Simulation summary

Within TASK, tetragonal CdHg₂Zn₂Se₅ [I-4m2, No. 119] is found to have a mean electron effective mass of 0.10 electron masses.

Within r²SCAN, triclinic KSO₄ [P-1, No. 2] is found to have a lattice constant a of 5.096 Å, a lattice constant b of 5.518 Å, a lattice constant c of 7.045 Å, a density of 2.473 g/cm³, a mean distance to the nearest neighbour of 1.668 Å and a mean distance from S to its 3 nearest neighbours of 1.446 Å. In experiments on it, a = 5.115 Å (single crystal, single-crystal X-ray diffraction, on the paper's own axes) and the density is 2.5 g/cm³.

orthorhombic RuIn₂ [Fddd, No. 70] was studied in HSE06, where its density of states within about 0.2 eV of the Fermi level equals 0.086 states/eV per atom.

monoclinic Ag₂Ga₂S₃Te [C2, No. 5] ((010) plane strained biaxially by -1.5%) was studied in r²SCAN, where its lowest optical phonon at the zone centre (negative if imaginary) equals 24.53 cm⁻¹.

cubic ordered Ta₀.₅Nb₀.₅Mo [F-43m, No. 216] was studied in r²SCAN, where its electron-phonon coupling constant λ equals 0.329 and its electrons' mean free path at 300 K equals 11.89 nm.

YIn2GaN4 [Pmm2] was studied in PET-OMAD-S (machine-learned potential) (remark: without LO-TO splitting), where its highest zone-center phonon frequency equals 620 cm⁻¹.

Within HSE06, Ag2CdSiSe4 [I-42m] (-0.5% uniaxial strain along [001]) (remark: without LO-TO splitting) is found to have a highest zone-center phonon frequency of 417 cm⁻¹.

Au2AgPd2Sn [P-4m2] was studied in r²SCAN, where its density equals 11.52 g/cm³, its mean distance to the nearest neighbour equals 2.750 Å, its lattice constant a equals 3.888 Å, its lattice constant c equals 7.948 Å and its mean distance from the Pd site to its 10 nearest neighbours equals 2.989 Å.

Within HISS, Co3Si [Pm-3m] (remark: without LO-TO splitting) is found to have a highest zone-center phonon frequency of 321 cm⁻¹.

monoclinic Na₂Al₂STeSe₂ [C2, No. 5] was studied in DD-r2SCANH, where its theoretical smallest direct gap equals 4.557 eV.

tetragonal AgInSiSe₄ [I-4, No. 82] was studied in WC, where its formation energy equals -0.42 eV per atom.

Within MS-B86bl, tetragonal Nb₂Ni₄Al₃Ge₃ [I4/mmm, No. 139] (P = 20 GPa) is found to have a volume of 12.2 Å³ per atom.

Within EV93, Li2Ga2Se3Te [C2] is found to have a hole mass (harmonic mean over directions) of 0.521 m_e.

orthorhombic RhPt₅ [Cmmm, No. 65] ((010) plane strained biaxially by -1.5%) was studied in HSE06, where its lowest optical phonon at the zone centre (negative if imaginary) equals 93.55 cm⁻¹.

Within PBEsol, hexagonal LiBaSb [P-6m2, No. 187] is found to have a volume of 30.8 Å³ per atom. Experiment gives LiBaSb (P63/mmc) a volume of 31.22 Å³/atom (293 K, diffraction).

Within r²SCAN, monoclinic Cu₂MgSiSe₂Te₂ [C2, No. 5] is found to have a volume of 24.7 Å³ per atom.

Within LDA, rhombohedral In₃Al₂P₃As₂ [R3m, No. 160] (remark: doubtful: it includes the strain energy of another functional's geometry) is found to have a formation energy of -0.32 eV per atom.

Within SevenNet-0 (machine-learned potential), tetragonal ScAl₂N₃ [I-4m2, No. 119] is found to have a volume of 11.9 Å³ per atom.

hexagonal NbPd₃ [P6₃/mmc, No. 194] was studied in WC (remark: doubtful: it includes the strain energy of another functional's geometry), where its formation energy equals -0.44 eV per atom.

Within PET-MAD-S 1.6 (machine-learned potential), galena (PbS) [Fm-3m, No. 225] (remark: without LO-TO splitting) is found to have a highest zone-center phonon frequency of 72 cm⁻¹. Experimentally, it has a highest zone-centre phonon of 65.04 cm⁻¹ (300 K, zone-centre TO phonon).

cubic ordered Al₀.₇₅Ga₀.₂₅ [Pm-3m, No. 221] was studied in WC, where its density of states within about 0.2 eV of the Fermi level equals 0.387 states/eV per atom and its mean Fermi velocity equals 12.41 10⁵ m/s.

Pt3Sn2S2 [R-3m] was studied in PET-OMat-S (machine-learned potential), where its formation energy equals -0.38 eV per atom.

Within r²SCAN, roquesite (CuInS₂) is found to have a formation energy of -0.65 eV per atom. In experiments on it, the formation enthalpy is -222 kJ/mol (give or take 0.034, from 902 to 1,110 K, by Knudsen-cell mass spectrometry).

Within PBEsol, tetragonal Ag₂AuIn [P4/mmm, No. 123] is found to have a bulk modulus of 115 GPa.